{"formula": "ScCo2Sn", "sg": "Fm-3m", "case": "+3% biaxial strain in the (001) plane, other dimensions held", "xc": "HSE", "remark": "doubtful; without LO-TO splitting", "highest zone-center phonon frequency [cm-1]": 244}
{"formula": "stannite SnHgCu₂Se₄", "case": "+4.5% shear strain between [001] and [110]", "xc": "PET-MAD-S 1.6+D3(BJ) (machine-learned potential)", "remark": "without LO-TO splitting", "highest zone-center phonon frequency [cm-1]": 227}
{"formula": "TaP", "sg": "Pnma, #62", "xc": "HISS", "remark": "without LO-TO splitting", "highest zone-center phonon frequency [cm-1]": 416, "measured": "TaP (I41md): highest zone-centre phonon 411 cm⁻¹ (single crystal, Raman at room temperature)"}
{"formula": "BiCdCs", "sg": "P4/nmm, #129", "xc": "r²SCAN", "remark": "without LO-TO splitting", "highest zone-center phonon frequency [cm-1]": 120}
{"formula": "Ca3Sn2PbTe6", "sg": "C2/m", "case": "+0.5% biaxial strain in the (001) plane", "xc": "GGA-PBEsol", "remark": "without LO-TO splitting", "highest zone-center phonon frequency [cm-1]": 163}
{"formula": "AuIrTi₄", "sg": "P4/mmm, #123", "case": "on the lattice of Ti4IrCu", "xc": "GGA-PBEsol", "remark": "without LO-TO splitting", "highest zone-center phonon frequency [cm-1]": 356}
{"formula": "L12 Ni₃Ge", "case": "-0.8% uniaxial strain along [111]", "xc": "DFT-LDA", "remark": "without LO-TO splitting", "highest zone-center phonon frequency [cm-1]": 309}
{"formula": "ZnAgPO₄", "sg": "I4̄, #82", "xc": "MACE-MPA-0 (machine-learned potential)", "remark": "without LO-TO splitting", "highest zone-center phonon frequency [cm-1]": 946}
{"formula": "TlSe-type GaInTe₂", "case": "-2% biaxial strain in the (110) plane", "xc": "GGA-PBEsol", "remark": "without LO-TO splitting", "highest zone-center phonon frequency [cm-1]": 223}
{"formula": "Li₄Cs₂Br₅Cl", "sg": "I4̄2m, #121", "case": "at 1.5 GPa", "xc": "DFT-LDA", "remark": "without LO-TO splitting", "highest zone-center phonon frequency [cm-1]": 457}
{"formula": "Ba2PbF6", "sg": "Immm", "xc": "HSE", "remark": "without LO-TO splitting", "highest zone-center phonon frequency [cm-1]": 307}
{"formula": "Sn₂HfO₆", "sg": "P3̄1m, #162", "case": "+2.4% uniaxial strain along [0001]", "xc": "N12", "remark": "without LO-TO splitting", "highest zone-center phonon frequency [cm-1]": 708}
{"formula": "Ti6TeSe3", "sg": "Amm2", "xc": "r²SCAN+rVV10", "remark": "without LO-TO splitting", "highest zone-center phonon frequency [cm-1]": 335}
{"formula": "monoclinic GaTe", "sg": "C2/m", "case": "+3% uniaxial strain along [010]", "xc": "rVV10", "remark": "without LO-TO splitting", "highest zone-center phonon frequency [cm-1]": 258, "measured": "unstrained GaTe (monoclinic layered, C2/m): highest zone-centre phonon 283 cm⁻¹ (single crystal, 300 K, micro-Raman)"}
{"formula": "Cd₂CaCs₂Se₄", "sg": "C2/m, #12", "case": "-3% biaxial strain in the (010) plane, other dimensions held", "xc": "GGA-PBEsol", "remark": "without LO-TO splitting", "highest zone-center phonon frequency [cm-1]": 221}
{"formula": "KMg₄SbBi₂", "sg": "P4/mmm, #123", "case": "+2.4% uniaxial strain along [001], other dimensions held", "xc": "GGA-PBEsol", "remark": "without LO-TO splitting", "highest zone-center phonon frequency [cm-1]": 261}
{"formula": "GaAuSe₂O₈", "sg": "C2/m, #12", "xc": "r²SCAN", "remark": "without LO-TO splitting", "highest zone-center phonon frequency [cm-1]": 932}
{"formula": "AuPd₂Ba", "sg": "R3̄m, #166", "xc": "PET-OMAD-S (machine-learned potential)", "remark": "without LO-TO splitting", "highest zone-center phonon frequency [cm-1]": 180}
{"formula": "WNb₃", "sg": "Pm3̄n, #223", "case": "+1.12% shear strain between [001] and [110]", "xc": "HSE", "remark": "without LO-TO splitting", "highest zone-center phonon frequency [cm-1]": 244}
{"formula": "InWTi₂", "sg": "P4/mmm, #123", "case": "+2% uniaxial strain along [110]", "xc": "GGA-PBEsol", "remark": "without LO-TO splitting", "highest zone-center phonon frequency [cm-1]": 288}
{"formula": "Ni₃RuLu₂", "sg": "R3̄m, #166", "xc": "r²SCAN", "remark": "without LO-TO splitting", "highest zone-center phonon frequency [cm-1]": 286}
{"formula": "AlNi₃", "sg": "Fm3̄m, #225", "xc": "AM05", "remark": "without LO-TO splitting", "highest zone-center phonon frequency [cm-1]": 350}
{"formula": "Hf2SnC", "sg": "R3m", "xc": "r²SCAN", "remark": "without LO-TO splitting", "highest zone-center phonon frequency [cm-1]": 582}
{"formula": "SrOBr", "sg": "C2/m, #12", "case": "at 3 GPa", "xc": "PET-MAD-S 1.6+D3(BJ) (machine-learned potential)", "remark": "without LO-TO splitting", "highest zone-center phonon frequency [cm-1]": 859}
{"formula": "ZrLiSe₂", "sg": "P3̄m1, #164", "case": "+1.5% uniaxial strain along [0001], other dimensions held", "xc": "MACE-MPA-0 (machine-learned potential)", "remark": "without LO-TO splitting", "highest zone-center phonon frequency [cm-1]": 288}
{"formula": "Al₃GaN₃As", "sg": "Cm, #8", "case": "at 8 GPa", "xc": "SevenNet-0 (machine-learned potential)", "remark": "without LO-TO splitting", "highest zone-center phonon frequency [cm-1]": 646}
{"formula": "NbFeO₄", "sg": "Cmmm, #65", "xc": "MACE-MPA-0 (machine-learned potential)", "remark": "not the ground state; without LO-TO splitting", "highest zone-center phonon frequency [cm-1]": 741, "measured": "NbFeO4 (monoclinic, P2/c): highest zone-centre phonon 818 cm⁻¹ (Ag, highest Raman-active mode, Raman spectroscopy)"}
{"formula": "Cu₃IrMg₄", "sg": "P4/mmm, #123", "xc": "GGA-PBEsol", "remark": "without LO-TO splitting", "highest zone-center phonon frequency [cm-1]": 318}
{"formula": "VTe₂", "sg": "P3̄m1, #164", "case": "+1.2% shear strain between [1-100] and [0001]", "xc": "DFT-LDA", "remark": "without LO-TO splitting", "highest zone-center phonon frequency [cm-1]": 292}
{"formula": "InCuSSe", "sg": "I2₁2₁2₁, #24", "case": "-2.25% uniaxial strain along [001], other dimensions held", "xc": "CHGNet 0.3.0 (machine-learned potential)", "remark": "without LO-TO splitting", "highest zone-center phonon frequency [cm-1]": 238}
{"formula": "Ba3MoO6", "sg": "C2/m", "case": "+1% biaxial strain in the (010) plane", "xc": "r²SCAN+D3(BJ)", "remark": "without LO-TO splitting", "highest zone-center phonon frequency [cm-1]": 759}
{"formula": "GaNiZr₄", "sg": "I422, #97", "xc": "GGA-PBEsol", "remark": "without LO-TO splitting", "highest zone-center phonon frequency [cm-1]": 250}